DFT results

PBEsol gives LiMg in P4/mmm (superlattice with 1/1 periodicity) a density of 1.305 g/cm³, a mean distance to the nearest neighbour of 2.956 Å, a lattice constant a of 3.422 Å, a lattice constant c of 3.395 Å, a mean distance from Mg to its 12 nearest neighbours of 3.107 Å and a mean distance from Li to its 12 nearest neighbours of 3.107 Å.
PBEsol gives VFeSb in F-43m a Poisson's ratio (Hill average) of 0.340, a longitudinal speed of sound in a polycrystal of 5.709 km/s, a transverse speed of sound in a polycrystal of 2.814 km/s and an elastic Debye temperature of 376.3 K.
PBEsol gives TiMo2 in I4/mmm a density of 8.660 g/cm³, a mean distance to the nearest neighbour of 2.678 Å, a lattice constant a of 3.112 Å, a lattice constant c of 9.496 Å and a mean distance from the Ti site to its 8 nearest neighbours of 2.745 Å.
PBEsol gives B1 barium oxide (pressurized to 1.5 GPa) a shear modulus (Hill average) of 38.85 GPa, a Young's modulus (Hill average) of 101.1 GPa, an elastic constant C11 of 150.2 GPa, an elastic constant C12 of 52.45 GPa and an elastic constant C44 of 33.31 GPa. As measured, BaO (Fm-3m) at ambient pressure has a shear modulus of 36.7 GPa, a C11 of 125.7 GPa (single crystal, 293 K, ultrasonic) and a C12 of 50 GPa. As measured, BaO (rock salt, Fm-3m) at ambient pressure has a C44 of 33.68 GPa (298 K).
HSE06 predicts that InAl2N3 in P3m1 (+3% biaxial strain in the (0001) plane, other dimensions held) has a computed band gap of 2.26 eV.
r2SCAN predicts that Cu3Au-type PtCu3 (ε_[001] = -1.2%, uniaxial) has a volume of 12.5 Å³/atom.
PBEsol gives ruthenium (pressurized to 6 GPa) a lattice constant a of 2.674 Å, a lattice constant c of 4.229 Å, a density of 12.82 g/cm³, a mean distance to the nearest neighbour of 2.618 Å, a shortest distance from Ru to its first shell of neighbours of 2.618 Å and a longest distance from Ru to its first shell of neighbours of 2.674 Å. In experiments on Ru (hcp (A3), P63/mmc) at ambient pressure, a = 2.705, c = 4.281 Å (293 K). In experiments on Ru (hexagonal, P63/mmc) at ambient pressure, the density is 12.45 g/cm³.
HSE06@PBE predicts that MgZnSe2 in P3m1 ((0001)-plane biaxial strain: +2%) has a computed band gap of 2.42 eV.
PBEsol predicts that w-boron nitride (pressurized to 5 GPa) has a hole mass (harmonic mean over directions) of 0.695 m_e, a shear modulus (Hill average) of 397.4 GPa, a Young's modulus (Hill average) of 897.5 GPa, an elastic constant C11 of 980.3 GPa and an elastic constant C12 of 153.1 GPa. In the lab, BN (hexagonal, P63/mmc) at ambient pressure shows a Young's modulus of 85.91 GPa (ceramic, 296 K, hot-pressed, anisotropic, parallel direction). In the lab, BN (zincblende, F-43m) at ambient pressure shows a shear modulus of 399 GPa (single crystal, Brillouin scattering).
PBEsol gives HgZn2SSe2 in I-4m2 an elastic Debye temperature of 227.2 K.
r2SCAN gives L12 ScAl3 in Pm-3m a volume of 17.0 Å³/atom.
PBEsol predicts that niobium arsenide in P63/mmc has a density of 8.018 g/cm³, a mean distance to the nearest neighbour of 2.622 Å, a lattice constant a of 3.393 Å, a lattice constant c of 6.974 Å and a mean distance from the As site to its 6 nearest neighbours of 2.622 Å. Experiment gives NbAs (tetragonal, I41md) a density of 7.93 g/cm³.
LDA predicts that BeZnSeTe in R3m ((0001)-plane biaxial strain: -1%) has a volume of 21.1 Å³/atom.
r2SCAN predicts that PtCd in P4/mmm has a formation energy of -0.38 eV/atom.
PBEsol predicts that RuCuAl in I4mm has a resistivity times mean free path, ρλ (mean over directions) of 7.591 10⁻¹⁶ Ω m², a resistivity times mean free path, ρλ (in the basal plane) of 6.329 10⁻¹⁶ Ω m², a resistivity times mean free path, ρλ (along c) of 12.63 10⁻¹⁶ Ω m², a Poisson's ratio (Hill average) of 0.341, a longitudinal speed of sound in a polycrystal of 5.808 km/s and a transverse speed of sound in a polycrystal of 2.852 km/s.
r2SCAN+D3(BJ) predicts that zinc-blende SnGe ((001)-plane biaxial strain: -1.6%) has a volume of 27.8 Å³/atom.
PBEsol predicts that CsCl-type PdIn has a resistivity at 300 K of 12.5 μΩ cm.
r2SCAN gives B2NP in P-4m2 (ε_[001] = +1%, uniaxial) a mean transverse strain of -0.192 %.
r2SCAN gives NbTi3N4 in Cmmm a formation energy of -1.74 eV/atom.
r2SCAN gives HfNbC2 in P-3m1 a density of states within about 0.2 eV of the Fermi level of 0.299 states/eV per atom, a mean Fermi velocity of 5.833 10⁵ m/s, a Drude plasma energy (mean over directions) of 4.760 eV, a Drude plasma energy (in the basal plane) of 4.909 eV, a Drude plasma energy (along c) of 4.447 eV and a resistivity times mean free path, ρλ (mean over directions) of 13.44 10⁻¹⁶ Ω m².
PBE predicts that Rb4ClF3 in Pm-3m has a mean electronic relative permittivity of 2.096, a long-wavelength refractive index (mean over directions) of 1.448 and a birefringence (extraordinary less ordinary index) of 0.000.
PBE predicts that Ti2TaC3 in P-3m1 has a computed band gap of 0.00 eV.
PBEsol gives rock-salt lithium hydride a volume of 7.8 Å³/atom. When it is measured, the volume is 8.16 Å³/atom (diffraction).
r2SCAN gives rock-salt lanthanum monoselenide a volume of 28.5 Å³/atom. Measurements on LaSe (Fm-3m) find a volume of 27.65 Å³/atom (diffraction).